{"formula": "Mg2Cu3P", "sg": "R-3m, No. 166", "case": "in the unit cell of Mg2Cu3As", "xc": "r²SCAN-L", "computed VBM–CBM gap [eV]": 0.00}
{"formula": "Rb4ZnSb2", "sg": "R-3m, No. 166", "xc": "DFT-PBEsol", "minimum optical phonon frequency ω_min at the Γ point (imaginary modes negative) [cm^-1]": 22.79}
{"formula": "RbKO", "sg": "P4_2/mmc, No. 131", "xc": "PET-OMAD-S+D3(BJ) (machine-learned potential)", "minimum optical phonon frequency ω_min at the Γ point (imaginary modes negative) [cm^-1]": 41.91}
{"formula": "Ba2ScAsS5O", "sg": "I4mm", "xc": "vdW-DF2", "remark": "doubtful: the cell and its end members may not have kept one structure", "Ba2ScAsO6–Ba2ScAsS6 mixing energy (Fm-3m endmembers as reference) [meV/atom]": 7.429}
{"formula": "TiTa2NbC4", "sg": "Pmm2, No. 25", "xc": "optPBE-vdW", "volume per atom [Å3/atom]": 11.1}
{"formula": "ordered Ga0.75Al0.25As0.5Sb0.5", "sg": "R3m, No. 160", "case": "-2% strain applied along the [1-100] axis", "xc": "GAM", "remark": "without LO-TO splitting", "highest phonon wavenumber at q = 0 (without LO–TO splitting) [cm^-1]": 333}
{"formula": "Rb3BiF6", "sg": "R3", "xc": "DFT-r2SCAN", "remark": "doubtful", "reciprocal of the direction-averaged inverse hole effective mass [m0]": 4.442}
{"formula": "PbHg2MgTe2S2", "sg": "C2", "xc": "DFT-r2SCAN", "B0 [GPa]": 35}
{"formula": "SnGe5C2", "sg": "R3m", "case": "-0.75% biaxial strain in the (0001) plane", "xc": "DFT-r2SCAN", "volume per atom [Å3/atom]": 18.5}
{"formula": "ZnScSe2", "sg": "P4/mmm, No. 123", "case": "in the unit cell of MgScSe2", "xc": "HISS", "computed VBM–CBM gap [eV]": 0.00}
{"formula": "CdInGaTe2S2", "sg": "P1, No. 1", "case": "in the unit cell of ZnInGaTe2S2", "xc": "DFT-HSE06", "computed VBM–CBM gap [eV]": 1.88}
{"formula": "Zr3MoPd2Si3", "sg": "Amm2, No. 38", "xc": "DFT-PBEsol", "remark": "doubtful", "electrical resistivity at 300 K [uOhm cm]": 98.0}
{"formula": "2H-Ge", "case": "-2% strain applied along the [1-100] axis", "observed": "unstrained Ge (4-layer polytype, P63/mmc): highest zone-centre phonon 299 cm⁻¹ (powder, Raman)", "xc": "optB88-vdW", "remark": "without LO-TO splitting", "highest phonon wavenumber at q = 0 (without LO–TO splitting) [cm^-1]": 278}
{"formula": "ordered Ba0.5Ca0.5HfO3", "sg": "Imm2, No. 44", "case": "in the unit cell of SrCaHf2O6", "xc": "evGW0@r²SCAN", "computed min. direct gap [eV]": 6.193}
{"formula": "CsGaH2", "sg": "Cmcm, No. 63", "xc": "LAK", "remark": "doubtful: it includes the strain energy of another functional's geometry", "formation energy from the elements [eV/atom]": -0.35}
{"formula": "Hf2S", "sg": "P-3m1, No. 164", "xc": "r²SCAN+SOC", "N(E) within ~0.2 eV of EF [states/eV per atom]": 0.247, "average band velocity magnitude at EF [10⁵ m/s]": 4.981}
{"formula": "CaAlNbIr2", "sg": "I-4m2", "xc": "DFT-PBEsol", "electrical resistivity at 300 K [uOhm cm]": 48.4}
{"formula": "Fe3Si", "sg": "Fm-3m, No. 225", "case": "uniaxial ε_[001] = -2.4%, ε⊥ = 0", "xc": "PET-OMat-S (machine-learned potential)", "strain-induced change in total energy [meV/atom]": 5.648, "uniaxial stress (tension positive) [GPa]": -7.206}
{"formula": "WAs2", "sg": "C2/m, No. 12", "case": "(010)-plane biaxial strain: +2.4%", "xc": "PET-OMat-S (machine-learned potential)", "volume per atom [Å3/atom]": 17.9}
{"formula": "CoRh2Pd", "sg": "I-4m2, No. 119", "xc": "SevenNet-l3i5 (machine-learned potential)", "volume per atom [Å3/atom]": 13.9}
{"formula": "Ca2Rh", "sg": "I4/mmm, No. 139", "xc": "SevenNet-0 (machine-learned potential)", "remark": "doubtful: it relaxed to a cell whose proportions differ from the given one's by over 8%", "minimum optical phonon frequency ω_min at the Γ point (imaginary modes negative) [cm^-1]": 113.6}
{"formula": "Au4PdIn", "sg": "C2/m, No. 12", "xc": "DFT (LDA)", "volume per atom [Å3/atom]": 16.8}
{"formula": "Sr4AgAu3P2Sb2", "sg": "Imm2, No. 44", "xc": "DFT-HSE06", "formation energy from the elements [eV/atom]": -0.89}
{"formula": "ordered In0.75Ga0.25Te0.5Se0.5", "sg": "Cm, No. 8", "xc": "evGW@r²SCAN", "computed VBM–CBM gap [eV]": 1.26}
{"formula": "Rh6CuNiAl4", "sg": "I4/mmm, No. 139", "xc": "DFT-r2SCAN", "remark": "without LO-TO splitting", "highest phonon wavenumber at q = 0 (without LO–TO splitting) [cm^-1]": 375}
{"formula": "Al6AsSb5", "sg": "P3m1, No. 156", "xc": "PET-OMAD-S (machine-learned potential)", "formation energy from the elements [eV/atom]": -0.15}
{"formula": "TeS2", "sg": "P-3m1, No. 164", "xc": "HSE06+D3", "computed VBM–CBM gap [eV]": 0.72}
{"formula": "CaPbN2", "sg": "I-42d, No. 122", "xc": "DFT-r2SCAN", "crystallographic density Dx [g/cm3]": 6.588, "mean nearest-neighbor separation [Å]": 2.240, "unit-cell parameter a [Å]": 5.743, "cell length c [Å]": 8.415, "average distance from the Pb site to its 4 nearest neighbors [Å]": 2.191}
{"formula": "La2InGe", "sg": "P4/mmm", "xc": "DFT-HSE06", "remark": "doubtful", "average band velocity magnitude at EF [10⁵ m/s]": 5.292}
{"formula": "Sn2PbSi", "sg": "P-6m2, No. 187", "case": "-3% strain applied along the [0001] axis", "xc": "DFT-HSE06", "remark": "without LO-TO splitting", "highest phonon wavenumber at q = 0 (without LO–TO splitting) [cm^-1]": 433}
{"formula": "Fe5Ga", "sg": "C2/m, No. 12", "case": "+0.8% strain applied along the [010] axis", "xc": "DFT (LDA)", "N(E) within ~0.2 eV of EF [states/eV per atom]": 0.627, "spin polarization near the Fermi level [%]": 1.14, "largest single-site spin moment (m_max) [μB]": 2.312}
{"formula": "cubic BAs", "sg": "F-43m", "case": "+1% uniaxial strain along [001]", "observed": "unstrained BAs (zincblende, F-43m): thermal conductivity 1180 W/(m K) (single crystal, 298 K, isotopically pure 11B, highest of many spots, time-domain thermoreflectance), thermal conductivity 11.4 W/(cm K), thermal conductivity 1300 W/(m K) (single crystal, 298 K)", "xc": "PET-OMAD-S+D3(BJ) (machine-learned potential)", "direction-averaged lattice contribution to the thermal conductivity at 300 K [W/(m·K)]": 656.0, "phonon thermal conductivity perpendicular to the c-axis at 300 K [W/(m·K)]": 655.2, "κph ∥ c at 300 K [W/(m·K)]": 657.5, "mean phonon thermal conductivity κph at 300 K, excluding phonon-isotope scattering [W/(m·K)]": 703.8}